Calculated properties

monoclinic SbAs3Te2S4 in P21; r2SCAN+D4; average volume per atom 27.8 Å^3/atom
Ti3W2SiC4 in P63/mmc, no spin; GGA-PBE; ΔEf -0.51 eV/atom
tetragonal W2FeB2 in P4/mbm; r²SCAN; ΔEf -0.38 eV/atom
tetragonal Cs2TeI4 in P4/mmm; r2SCAN+rVV10; ΔEf -1.07 eV/atom
trigonal Tl2HgO2 in P-3m1; GGA-PBEsol; net magnetic moment μ 0.00 μB/atom
tetragonal KPd2P2 in I4/mmm; r²SCAN; ΔEf -0.49 eV/atom
Na2LuBiS4 in R-3m; HSE06 with spin-orbit coupling; calculated band gap 1.72 eV
hexagonal LaMgCu in P-62m; GGA-PBE; average volume per atom 24.0 Å^3/atom
monoclinic WRe2Ni2Os in P21/m; r²SCAN; ρ 17.87 g/cc; formation energy with respect to competing phases 81 meV atom⁻¹; E_coh 6.75 eV/atom; total DOS at the Fermi energy 0.70 per eV per atom
monoclinic Th4Mn6Ge4C3 in C2/m; r²SCAN; average volume per atom 18.1 Å^3/atom
alpha′-NaV2O5; r²SCAN; ρ 3.50 g/cc; E_coh 5.64 eV/atom [measured: NaV2O5 (α', Pmn21): density 3.47 g/cm³ (X-ray density from lattice constants)]
monoclinic TlReOCl4 in C2/m; r2SCAN+rVV10; ΔEf -1.21 eV/atom
Co4Pt in P63/mmc; r²SCAN; ρ 11.93 g/cc; formation energy with respect to competing phases 109 meV atom⁻¹; E_coh 4.90 eV/atom; total DOS at the Fermi energy 0.61 per eV per atom
tetragonal HoNiBC in P4/nmm; GGA-PBE; ρ 8.52 g/cc; formation energy with respect to competing phases -49 meV atom⁻¹; total DOS at the Fermi energy 0.19 per eV per atom
trigonal Mg(BF4)2 in P-3m1; r2SCAN+rVV10; ρ 2.68 g/cc; formation energy with respect to competing phases -45 meV atom⁻¹; E_coh 5.27 eV/atom
hexagonal LiReO4 in P63mc; r2SCAN+U; average volume per atom 25.0 Å^3/atom [measured: LiReO4 (P-1): volume 14.47 Å³/atom (diffraction)]
hexagonal TiV2S3 in P63/mmc; GGA-PBE; net magnetic moment μ 0.00 μB/atom
tetragonal BaSrInTaO6 in I-4; r²SCAN; average volume per atom 13.9 Å^3/atom
BaGa2GeTe6 in P1; HSEsol; calculated band gap 1.52 eV
monoclinic Rb2HfO3 in C2/m; r²SCAN; r2SCAN electronic dielectric constant 3.44
triclinic (C12H8Cl)Cl in P-1; r2SCAN+D4; average volume per atom 10.8 Å^3/atom [measured: volume 10.75 Å³/atom (125 K, diffraction)]
triclinic ordered CoSb0.5As1.5 in P-1; GGA-PBE; ΔEf -0.27 eV/atom
rhombohedral ordered FeBr1.5Cl1.5 in R32; r2SCAN+U+rVV10; largest atomic magnetic moment 3.95 μB; magnetic polarization J 0.00 T; E(lowest non-FM order) − E(FM) -130.4 meV per magnetic atom
monoclinic LiGaSi2O6 in C2; r²SCAN; net magnetic moment μ 0.00 μB/atom